Simulation summary

MACE-MPA-0 (machine-learned potential) run on C1 N1 Nb1 Ti1 in P4/mmm, #123 finished: Hill-averaged shear modulus GH = 174.3 GPa, Hill-averaged Young's modulus = 436.9 GPa, elastic constant C11 = 507.3 GPa, elastic constant C12 = 255.3 GPa, elastic constant C13 = 111.7 GPa, elastic constant C33 = 685.5 GPa [experiment: C1 N1 Nb1 Ti1 (alloy, Fm-3m): Young's modulus 460 GPa (sound velocity)]
DFT (PBEsol) run on Ga1 In2 P3 in P3m1, #156 finished: Hill-averaged shear modulus GH = 36.56 GPa, Hill-averaged Young's modulus = 93.55 GPa, elastic constant C11 = 124.0 GPa, elastic constant C12 = 44.91 GPa, elastic constant C13 = 39.37 GPa
DFT (PBEsol) run on Ga1 In1 N2 in P3m1, #156, -1% biaxial strain in the (0001) plane finished: Hill-averaged shear modulus GH = 71.72 GPa, Hill-averaged Young's modulus = 187.8 GPa, elastic constant C11 = 261.9 GPa, elastic constant C12 = 117.6 GPa, elastic constant C13 = 98.82 GPa
PET-OMAD-S (machine-learned potential) run on tetragonal HfH2 finished: Hill-averaged shear modulus GH = 30.74 GPa, Hill-averaged Young's modulus = 86.49 GPa, elastic constant C11 = 216.2 GPa, elastic constant C12 = 135.6 GPa, elastic constant C13 = 133.5 GPa, elastic constant C33 = 169.9 GPa
DFT (PBEsol) run on BaSrO2 in P4/mmm finished: Hill-averaged shear modulus GH = 46.00 GPa, Hill-averaged Young's modulus = 116.8 GPa, largest normal-mode wavenumber at the simulation cell's Brillouin-zone center = 273.7 1/cm, ν_VRH = 0.269, vL (polycrystal) = 5.082 km/s, aggregate shear-wave velocity VS = 2.857 km/s
DFT (PBEsol) run on zinc-blende CdS in F-43m, #216, +2% biaxial strain in the (111) plane finished: Hill-averaged shear modulus GH = 18.30 GPa, Hill-averaged Young's modulus = 49.41 GPa, ΔE vs. the undeformed cell = 6.102 meV/atom, ⟨σ∥⟩ (tension positive) = 1.988 GPa, ν_VRH = 0.350 [experiment: unstrained CdS (P63mc): shear modulus 15 GPa, Young's modulus 42 GPa; unstrained CdS (hexagonal, P63mc): Poisson's ratio 0.38 (293 K, polycrystal average from single-crystal data)]
PET-OMAD-S (machine-learned potential) run on rock-salt SrSe in Fm-3m, #225 finished: Hill-averaged shear modulus GH = 26.73 GPa, Hill-averaged Young's modulus = 65.72 GPa, elastic constant C11 = 98.90 GPa, elastic constant C12 = 11.26 GPa, elastic constant C44 = 18.98 GPa, ν_VRH = 0.229
DFT (PBEsol) run on Ge1 Mg8 Si3 in Pm-3m, #221 finished: Hill-averaged shear modulus GH = 43.74 GPa, Hill-averaged Young's modulus = 103.8 GPa, largest normal-mode wavenumber at the simulation cell's Brillouin-zone center = 327.2 1/cm, excess enthalpy over a mechanical mixture of Fm-3m Mg2Si and Fm-3m Mg2Ge = 0.059 meV/atom, ν_VRH = 0.187, vL (polycrystal) = 7.029 km/s
DFT-LDA run on ZnCdTe2 in P-4m2 finished: Hill-averaged shear modulus GH = 19.50 GPa, Hill-averaged Young's modulus = 51.82 GPa, largest normal-mode wavenumber at the simulation cell's Brillouin-zone center = 178.3 1/cm, excess enthalpy over a mechanical mixture of F-43m CdTe and F-43m ZnTe = 10.93 meV/atom, ν_VRH = 0.328, vL (polycrystal) = 3.571 km/s
DFT-LDA run on CdHgSe2 in P-4m2 finished: Hill-averaged shear modulus GH = 15.24 GPa, Hill-averaged Young's modulus = 42.03 GPa, largest normal-mode wavenumber at the simulation cell's Brillouin-zone center = 191.5 1/cm, excess enthalpy over a mechanical mixture of F-43m HgSe and F-43m CdSe = 4.198 meV/atom, ν_VRH = 0.379, vL (polycrystal) = 3.330 km/s
DFT (PBEsol) run on Cs4ICl3 in Im-3m finished: Hill-averaged shear modulus GH = 9.56 GPa, Hill-averaged Young's modulus = 23.93 GPa, largest normal-mode wavenumber at the simulation cell's Brillouin-zone center = 101.4 1/cm, excess enthalpy over a mechanical mixture of Pm-3m CsCl and Pm-3m CsI = 38.89 meV/atom, ν_VRH = 0.252, vL (polycrystal) = 2.600 km/s
DFT (PBEsol) run on Al1 In1 N2 in R3m, #160, +0.5% biaxial strain in the (0001) plane finished: Hill-averaged shear modulus GH = 74.65 GPa, Hill-averaged Young's modulus = 193.4 GPa, elastic constant C11 = 271.9 GPa, elastic constant C12 = 98.77 GPa, elastic constant C13 = 86.34 GPa
MACE-MPA-0 (machine-learned potential) run on Ge2 Ta1 Zr1 in P4/mmm, #123 finished: Hill-averaged shear modulus GH = 61.94 GPa, Hill-averaged Young's modulus = 161.1 GPa, elastic constant C11 = 220.2 GPa, elastic constant C12 = 153.6 GPa, elastic constant C13 = 33.54 GPa, elastic constant C33 = 328.8 GPa
PET-OMAD-S (machine-learned potential) run on Ga2 P1 Sb1 in P-4m2, #115 finished: Hill-averaged shear modulus GH = 34.33 GPa, Hill-averaged Young's modulus = 86.70 GPa, elastic constant C11 = 115.5 GPa, elastic constant C12 = 22.23 GPa, elastic constant C13 = 45.23 GPa, elastic constant C33 = 92.13 GPa
DFT (PBEsol) run on zinc-blende AlAs in F-43m, #216, +3% uniaxial strain along [110] finished: Hill-averaged shear modulus GH = 39.19 GPa, Hill-averaged Young's modulus = 98.57 GPa, ΔE vs. the undeformed cell = 6.375 meV/atom, uniaxial stress σ (positive in tension) = 2.955 GPa, ν_VRH = 0.258 [experiment: unstrained AlAs (F-43m): shear modulus 42.4 GPa, Young's modulus 116 GPa, Poisson's ratio 0.27]
DFT (PBEsol) run on Nowotny–Juza LiZnN finished: Hill-averaged shear modulus GH = 93.01 GPa, Hill-averaged Young's modulus = 224.0 GPa, elastic constant C11 = 291.5 GPa, elastic constant C12 = 43.54 GPa, elastic constant C44 = 76.65 GPa